Simulation summary

## tantalum disilicide [Pnma]
MS0 results
near-Fermi-level density of states (DOS, window half-width ≈ 0.4 eV): 0.404 states/eV per atom

## InGaS<sub>3</sub> [Cmc2<sub>1</sub>], ε_[001] = -1%, uniaxial
rev-vdW-DF2 results
theoretical min. direct gap: 1.722 eV
observed: unstrained InGaS3 (P61): band gap = 2.73 eV (imaging spectroscopic ellipsometry)

## Sc<sub>4</sub>Hf<sub>2</sub>TlIn [P4/mmm], biaxial ε<sub>∥</sub> = +0.75%, (001) plane
DFT (r2SCAN) results
lattice parameter a: 3.332 Å
cell parameter along the c axis: 33.15 Å
crystal density: 7.724 g/cc
average nearest-neighbor distance: 3.126 Å
shortest bond length from Hf to its first coordination sphere: 3.158 Å
maximum first-shell bond length around hafnium: 3.332 Å

## TiPd<sub>2</sub> [I4/mmm], ε_[100] = -3%, uniaxial
MACE-MPA-0 (machine-learned potential) results
mean atomic volume: 16 A^3/atom

## PtPd<sub>2</sub>Te<sub>3</sub>Se<sub>3</sub> [R3]
r²SCAN+rVV10 results
lattice parameter a: 6.773 Å
cell parameter along the c axis: 15.14 Å
crystal density: 8.511 g/cc
average nearest-neighbor distance: 2.607 Å

## H<sub>8</sub>TiN<sub>2</sub>F<sub>6</sub> [P-3m1], at a pressure of 2 GPa
HSE06+D3 results
lattice parameter a: 5.816 Å
cell parameter along the c axis: 4.593 Å
crystal density: 2.443 g/cc
average nearest-neighbor distance: 1.368 Å
shortest bond length from F to its first coordination sphere: 1.865 Å
maximum first-shell bond length around fluorine: 2.328 Å
observed: H8TiN2F6 (P-3m1) at ambient pressure: a = 5.92, c = 4.702 Å (diffraction)

## Ta<sub>3</sub>Au [Cmmm], at a pressure of 8 GPa
hybrid DFT (HSE06) results
aggregate shear-wave velocity V<sub>S</sub>: 1.892 km s⁻¹
Θ<sub>D</sub> (elastic): 246.8 K

## ordered Zn<sub>0.5</sub>Hg<sub>0.5</sub>SiP<sub>2</sub> [I-4]
SOGGA11 results
remark: doubtful
effective mass of electrons: 0.32 m_e

## Pb<sub>2</sub>Cr<sub>3</sub>As<sub>2</sub>O<sub>2</sub> [I-4m2], biaxial ε<sub>∥</sub> = -2%, (001) plane
DFT (r2SCAN) results
remark: doubtful: it relaxed to a cell whose proportions differ from the given one's by over 8%
net magnetic moment μ: 0.4 μB/atom

## Sc<sub>2</sub>NiCu<sub>2</sub> [I4/mmm]
DFT (PBEsol) results
bulk modulus: 117 GPa

## WCo<sub>2</sub>Zn [P4/mmm], biaxial ε<sub>∥</sub> = -0.8%, (001) plane
HISS+SOC results
theoretical band gap: 0.0 eV

## Nb<sub>3</sub>WPt<sub>4</sub>Si<sub>4</sub> [Pm]
WC results
remark: doubtful: it includes the strain energy of another functional's geometry
formation energy: -0.7 eV per atom

## CHI<sub>3</sub> [P6<sub>3</sub>], at a pressure of 8 GPa
HSE06+D3 results
theoretical band gap: 2.2 eV

## Co4AgNi [P-6m2]
MACE-MPA-0 (machine-learned potential) results
remark: without LO-TO splitting
highest optical phonon frequency at Γ: 251 cm-1

## Gd<sub>2</sub>AgZn [P4/mmm], biaxial ε<sub>∥</sub> = -1%, (001) plane
MS-B86bl results
near-Fermi-level density of states (DOS, window half-width ≈ 0.2 eV): 0.737 states/eV per atom
average band velocity magnitude at E<sub>F</sub>: 3.469 10⁵ m/s
spin polarization near the Fermi level: 18.59 %
maximum atom-resolved spin moment: 7.016 μ_B

## PdRu<sub>6</sub>Sn<sub>4</sub> [P3m1]
DFT (r2SCAN) results
net magnetic moment μ: 0.4 μB/atom